First-principles data

## WC-type NbN, neutral interstitial H (H$_\text{i}$), (0001)-oriented, in-plane biaxial strain of -0.8%, supercell size 36 atoms
r²SCAN results
N(E) within ~0.4 eV of E$_F$: 0.075 states/eV per atom

## LaNi2B2C (space group I4/mmm)
WC results
N(E) within ~0.2 eV of E$_F$: 0.368 states/eV per atom

## Hg$_3$CaSr$_2$ (space group P$\bar{3}$m1)
DFT-LDA results
remark: doubtful: it includes the strain energy of another functional's geometry
mixing energy relative to SrHg and CaHg in the Pm$\bar{3}$m structure: 13.51 meV atom⁻¹

## MoWN$_2$ (space group P3m1), neutral vacancy on the Mo sublattice (VMo) (site 1 of 2), cell size N$_{atoms}$ = 32
GGA-PBE results
avg. 1NN radial relaxation around the defect (+ outward, − inward): 0.021 angstrom
largest displacement of a host atom: 0.183 angstrom

## NiPdCoMn (space group Pmm2)
SevenNet-0 (machine-learned potential) results
formation enthalpy: 0.03 eV atom⁻¹

## HgCd$_4$Te$_5$ (space group I$\bar{4}$)
Stillinger-Weber (force field) results
bulk modulus B$_0$: 43 GPa

## FeB-type TiSi (space group Pnma)
GGA-PBE results
remark: doubtful: it includes the strain energy of another functional's geometry
formation enthalpy: -0.75 eV atom⁻¹
measured: formation enthalpy -143 kJ/mol (mass spectrometry)

## Ti$_3$ZrHfN$_5$ (space group Imm2)
r2SCAN+rVV10 results
remark: doubtful: it includes the strain energy of another functional's geometry
formation enthalpy: -2.01 eV atom⁻¹

## WNbS$_2$Se$_2$ (space group Pmm2)
r²SCAN results
remark: doubtful: it includes the strain energy of another functional's geometry
formation enthalpy: -0.87 eV atom⁻¹

## SnSi$_2$C$_3$ (space group Imm2)
HSE06@PBE results
theoretical bandgap: 1.91 eV

## AlMn$_3$Ir$_4$ (space group Im$\bar{3}$m), Ge incorporated on the Mn sublattice (GeMn), site fraction 1/12
r²SCAN results
N(E) within ~0.4 eV of E$_F$: 0.459 states/eV per atom
spin polarization around the Fermi energy: 94.80 %
total magnetic moment per cell: 45 μB
maximum site-projected spin moment: 3.682 μB

## Ba5Al9 (space group R-3m)
PBE+D3 results
remark: doubtful: it includes the strain energy of another functional's geometry
formation enthalpy: -0.26 eV atom⁻¹

## Bi$_4$Se$_3$Te$_3$ (space group P2/m)
PBE+D3(BJ) results
avg. interlayer spacing: 9.791 angstrom

## AlBPN (space group I2$_1$2$_1$2$_1$)
PET-OMat-S (machine-learned potential) results
average volume per atom: 11.4 Å³ per atom

## AlIn$_2$As$_3$ (space group P3m1), (11$\bar{2}$0) surface plane, 8.5 Å thick layer
HSEsol results
theoretical bandgap: 1.69 eV

## Al$_5$GaN$_5$P (space group P3m1), Cd incorporated on the Al sublattice (CdAl) (site 2 of 5), site fraction 1/15
DFT-LDA results
a-axis length: 3.198 angstrom
c-axis lattice parameter: 16.01 angstrom
average bond length at the dopant site (4 nearest neighbors): 2.194 angstrom
relative change in volume per atom: 2.217 %

## Ti$_3$WN$_4$ (space group P$\bar{3}$m1), neutral vacancy on the N sublattice (VN) (next to 6 Ti), 32-atom supercell, referenced to the pure elements
DFT-LDA results
E$_{form}$: 4.36 eV

## cubic HfSrO$_3$ (space group Pm$\bar{3}$m)
SevenNet-l3i5 (machine-learned potential) results
average volume per atom: 14.2 Å³ per atom

## alpha-PbO, 2D sheet, 2 monolayers
RPBE results
EA: 2.02 eV

## WSTe (space group P6$_3$mc)
HSEsol results
theoretical bandgap: 0.88 eV

## HgS (space group P63mc), (10-10) surface, 3.7 Å film
DFT-LDA results
E$_{surf}$: 0.38 J m⁻²

## BeGeAs$_2$ (space group R3m), (11$\bar{2}$0) surface plane, 7.6 Å thick layer
r²SCAN results
theoretical direct band gap: 0.856 eV

## GaAl$_2$P$_2$As (space group Imm2), (010) surface plane, 17.6 Å thick layer
HSE06@PBE results
theoretical direct band gap: 2.260 eV

## AlGaBiInSb$_4$ (space group I$\bar{4}$), (100) surface plane, 15.9 Å thick layer
HSE03 results
remark: doubtful: the cell's symmetry or starting geometry may have kept it from a lower structure
EA: 4.53 eV